DFT results

[WC] CrVP2 (Imm2), (010) face, 4.7 Å thin film (remark: doubtful): calculated band gap = 0.0 eV
[r²SCAN+rVV10] ordered CdS0.5Se0.5 (P4/mmm) (remark: doubtful: so small a gap may close between the k-points): calculated band gap = 0.0 eV
[PBE+D3(BJ)] BiSbI6 (R3), nanosheet, 1L: calculated band gap = 2.3 eV
[DFT-LDA] MnP-type PdSn, (010) face, 4.0 Å thin film: calculated band gap = 0.0 eV [measured: bulk PdSn (B31, Pnma): band gap = 0 eV (a metal, no gap)]
[revPBE] nickel monoaluminide, (110)-oriented slab, t ≈ 8 Å, outermost Al atoms replaced with Ti: calculated band gap = 0.0 eV
[HSE06 hybrid DFT] LiMgN, (101) film, about 12 Å thick, with Ag for the outermost Li: calculated band gap = 1.0 eV
[DFT (PBEsol)] tetragonal lanthanum vanadate, (110) face, 10.5 Å thin film: calculated band gap = 2.9 eV [measured: LaVO4 (P21/c): optical gap = 3.4 eV (roughly, from a Tauc plot that assumes an indirect gap, at room temperature, by diffuse reflectance, on a polycrystal)]
[PBEsol0] MgSn2GeO4 (Pm), nanosheet, 1L: calculated band gap = 4.1 eV
[DFT (PBEsol)] cubic gallium(III) phosphide, (110) face, 7.8 Å thin film: calculated band gap = 1.2 eV [measured: bulk GaP (F-43m): band gap = 2.24 eV (300 K)]
[r2SCAN meta-GGA] TiPdSi2 (Pmn21): calculated band gap = 0.0 eV
[r2SCAN meta-GGA] orthorhombic CaTiO3 (Pnma), (001) surface, 5.3 Å film: calculated band gap = 3.5 eV [measured: bulk CaTiO3 (Pnma): band gap = 3.5 eV (powder)]
[r2SCAN meta-GGA] Ca2Si (Fm-3m): calculated band gap = 0.8 eV [measured: Ca2Si (Pnma): band gap = 0.9 eV (298 K, from conductivity slope or optical absorption edge, not stated which)]
[HSE06 hybrid DFT] ZrSe2, sheet: calculated band gap = 1.1 eV
[HSE06@PBE] ordered ZrSe0.5S1.5, nanosheet: calculated band gap = 1.8 eV
[PBE0] Bi2ScAlO6 (I4/m): calculated band gap = 2.8 eV
[DFT (PBEsol)] BeCo2Si (Fm-3m), (110) surface, 9.4 Å film: calculated band gap = 0.0 eV